{"compound": "tetragonal strontium calcium copper oxide (SrCaCu2O4)", "space_group": "P4/mmm", "system": "-1% biaxial strain parallel to (110)", "method": "DFT-PBEsol", "volume [Å³/atom]": 12.1}
{"compound": "monoclinic Sc4O3S3", "space_group": "P2/m", "method": "DFT-PBEsol", "volume [Å³/atom]": 15.3}
{"compound": "monoclinic manganese palladium silver oxide (Mn2PdAg3O6)", "space_group": "C2/m", "method": "PBE+U", "volume [Å³/atom]": 13.4}
{"compound": "orthorhombic InOF (indium oxide fluoride)", "space_group": "Fddd", "method": "SevenNet-0+D3(BJ) (machine-learned potential)", "volume [Å³/atom]": 13.0, "observed": "volume 12.48 Å³/atom (diffraction)"}
{"compound": "orthorhombic potassium copper niobium selenide (KCu2NbSe4)", "space_group": "Ama2", "system": "at a pressure of 2 GPa", "method": "PET-OMat-S (machine-learned potential)", "volume [Å³/atom]": 24.7, "observed": "KCu2NbSe4 (Ama2) at ambient pressure: volume 25.42 Å³/atom (diffraction)"}
{"compound": "rhombohedral Au-In-Sn compound Au2In3Sn", "space_group": "R-3m", "system": "R-3m ordered phase, 25% dissimilar pairs", "method": "DFT-r2SCAN", "volume [Å³/atom]": 24.0}
{"compound": "B2NAs", "space_group": "P-3m1", "method": "rVV10", "volume [Å³/atom]": 11.9}
{"compound": "rhombohedral lithium niobium bismuth oxide (Li2NbBiO6)", "space_group": "R3", "system": "-3% biaxial strain parallel to (0001)", "method": "DFT-PBEsol", "volume [Å³/atom]": 11.2}
{"compound": "monoclinic scandium gallium nitride (Sc5Ga2N7)", "space_group": "C2/m", "method": "DFT-PBE", "volume [Å³/atom]": 11.1}
{"compound": "51R-carborundum", "system": "+1.5% biaxial strain parallel to (0001)", "method": "MACE-MPA-0 (machine-learned potential)", "volume [Å³/atom]": 10.9, "observed": "unstrained SiC (51-layer polytype, R3m): volume 10.34 Å³/atom (diffraction)"}
{"compound": "trigonal ordered Hg0.5Zn0.5Se", "space_group": "P3m1", "system": "+0.8% biaxial strain parallel to (10-10)", "method": "Stillinger-Weber (force field)", "volume [Å³/atom]": 25.5}
{"compound": "monoclinic ordered ZnS0.75Te0.25", "space_group": "Cm", "method": "PET-MAD-S 1.6 (machine-learned potential)", "volume [Å³/atom]": 21.7}
{"compound": "rhombohedral NaLiZrMoO6", "space_group": "R3", "method": "PET-MAD-S 1.6+D3(BJ) (machine-learned potential)", "volume [Å³/atom]": 11.5}
{"compound": "AuZn2Ge2", "space_group": "Ccc2", "method": "DFT-PBE", "volume [Å³/atom]": 18.6}
{"compound": "trigonal Pb3S2Se", "space_group": "P-3m1", "method": "MACE-MPA-0 (machine-learned potential)", "volume [Å³/atom]": 28.2}
{"compound": "rhombohedral ordered Hf0.5Zr0.5N", "space_group": "R-3m", "system": "-2.25% biaxial strain parallel to (0001)", "method": "PW91", "volume [Å³/atom]": 11.7}
{"compound": "monoclinic cobalt nickel silicide (Co4NiSi10)", "space_group": "C2/m", "method": "DFT-r2SCAN", "volume [Å³/atom]": 12.6}
{"compound": "rhombohedral Au4C2Ge", "space_group": "R3m", "method": "DFT (LDA)", "volume [Å³/atom]": 15.2}
{"compound": "C", "space_group": "Fd-3m", "system": "-1.5% biaxial strain in the (001) plane", "method": "AIREBO (force field)", "volume [Å³/atom]": 5.5, "observed": "unstrained C (Fd-3m): volume 5.67 Å³/atom (diffraction)"}
{"compound": "cubic silver copper antimonide (AgCu2Sb)", "space_group": "F-43m", "system": "at a pressure of 2 GPa", "method": "DFT-PBEsol", "volume [Å³/atom]": 15.9}
{"compound": "CaF2-type cobalt disilicide", "system": "at a pressure of 1.5 GPa", "method": "LAK", "volume [Å³/atom]": 12.6, "observed": "CoSi2 (Fm-3m) at ambient pressure: volume 12.87 Å³/atom (diffraction)"}
{"compound": "orthorhombic potassium aluminum ruthenium oxide (KAlRu2O6)", "space_group": "Imm2", "system": "+0.5% biaxial strain parallel to (001)", "method": "DFT-r2SCAN", "volume [Å³/atom]": 10.9}
{"compound": "stannite Cu2CdSnTe4", "system": "+2.4% biaxial strain parallel to (001)", "method": "DFT-r2SCAN", "volume [Å³/atom]": 30.6}
{"compound": "orthorhombic titanium niobium selenide (TiNbSe4)", "space_group": "Cmmm", "method": "DFT-PBEsol", "volume [Å³/atom]": 22.3}